First-principles data

PET-OMat-S (machine-learned potential) predicts that TaV$_{4}$S$_{8}$ (space group C2/m) (remark: doubtful: it relaxed to a cell whose proportions differ from the given one's by over 8%) has an average volume per atom of 17.0 Å³/atom.
r2SCAN+D3(BJ) predicts that zirconium diselenide (space group P$\bar{6}$m2) has an average volume per atom of 25.7 Å³/atom.
DFT-PBEsol predicts that germanium carbide (space group P4$_{2}$/mnm) has an average volume per atom of 12.5 Å³/atom.
MACE-MPA-0 (machine-learned potential) gives Sn3AsTe2 (space group I4/mmm) an average volume per atom of 29.8 Å³/atom.
DFT-PBEsol gives MgCd$_{3}$ZnS$_{3}$Se$_{2}$ (space group Cm) an average volume per atom of 24.4 Å³/atom.
WC predicts that K2SBr6 (space group Fm-3m) has an average volume per atom of 29.4 Å³/atom.
DFT-PBEsol gives Co$_{4}$PdPt$_{2}$Mn$_{2}$ (space group C2/m) an average volume per atom of 12.6 Å³/atom.
DFT-r2SCAN gives Fe6Pd3PtNi4 (space group P1) an average volume per atom of 12.6 Å³/atom.
DFT-PBEsol gives CuNi$_{3}$Sn$_{2}$Sb (space group Cm) an average volume per atom of 16.4 Å³/atom.
SevenNet-l3i5 (machine-learned potential) gives CdSn$_{5}$Te$_{2}$S$_{4}$ (space group C2/m) an average volume per atom of 26.6 Å³/atom.
DFT-r2SCAN gives Ta$_{4}$Cr (space group I4/m) an average volume per atom of 16.8 Å³/atom.
DFT-r2SCAN predicts that Ca$_{2}$Nb$_{4}$IrPt$_{3}$ (space group Amm2) (remark: doubtful: it relaxed to a cell whose proportions differ from the given one's by over 8%) has an average volume per atom of 21.2 Å³/atom.
MACE-MPA-0 (machine-learned potential) predicts that Sc4FeTe (space group C2/c) has an average volume per atom of 22.2 Å³/atom.
r2SCAN+rVV10 gives La$_{5}$NS$_{4}$ (space group I4/mmm) an average volume per atom of 24.0 Å³/atom.
DFT-HSE06 predicts that RuNi$_{2}$Pt$_{2}$Pd (space group I$\bar{4}$m2) (remark: doubtful: the cells may be in different spin or electronic states, so their differences needn't come from the stated change) has an average volume per atom of 13.9 Å³/atom.
MACE-MPA-0 (machine-learned potential) gives CsRbPuO2Br4 (space group Cm) an average volume per atom of 36.7 Å³/atom.
r2SCAN+rVV10 gives Mg$_{4}$MnPd$_{5}$ (space group P4/mmm) (remark: not the ground state) an average volume per atom of 15.4 Å³/atom.
DFT-r2SCAN predicts that HfTiZr$_{4}$N$_{2}$ (space group C2/m) has an average volume per atom of 17.5 Å³/atom.
DFT-PBEsol predicts that Zn$_{2}$SSe (space group I$\bar{4}$2d) has an average volume per atom of 20.8 Å³/atom.
r2SCAN+rVV10 gives BaMg$_{3}$ (space group P6$_{3}$/mmc) an average volume per atom of 33.8 Å³/atom.
DFT-r2SCAN gives Ga$_{3}$Al$_{2}$BAs$_{6}$ (space group Cm) an average volume per atom of 21.2 Å³/atom.
DFT-PBEsol gives TiIr$_{8}$ (space group I4/mmm) an average volume per atom of 14.1 Å³/atom.
DFT-HSE06 predicts that CuAg2InP2O8 (space group C2/m) has an average volume per atom of 12.4 Å³/atom.
In experiments on YbPd3 (Pm-3m), the volume is 16.56 Å³/atom (diffraction). DFT (LDA) gives L12 YbPd$_{3}$ an average volume per atom of 15.3 Å³/atom.
PET-OMAD-S (machine-learned potential) predicts that Zr$_{6}$CuAs$_{2}$ (space group P$\bar{6}$2m) has an average volume per atom of 19.1 Å³/atom.
MACE-MPA-0 (machine-learned potential) gives Fe$_{5}$Pd (space group P2/m) an average volume per atom of 12.6 Å³/atom.
Measurements on MgS (Fm-3m) find a volume of 17.61 Å³/atom (diffraction). MACE-MPA-0+D3(BJ) (machine-learned potential) gives rocksalt magnesium sulfide (space group Fm$\bar{3}$m) an average volume per atom of 17.0 Å³/atom.
DFT-HSE06 gives Li$_{2}$RaGeSe$_{4}$ (space group I$\bar{4}$2m) an average volume per atom of 26.7 Å³/atom.
EAM (force field) gives CoPd$_{2}$Ni (space group R3m) an average volume per atom of 13.2 Å³/atom.
HSE12s gives Ba$_{2}$Sr$_{4}$Te$_{5}$S (space group P$\bar{1}$) an average volume per atom of 37.8 Å³/atom.
DFT (LDA) predicts that HfZr$_{3}$Al$_{2}$ (space group P$\bar{3}$m1) has an average volume per atom of 19.2 Å³/atom.
DFT-PBEsol predicts that MgPt5Al2 (space group I4/mmm) has an average volume per atom of 14.7 Å³/atom.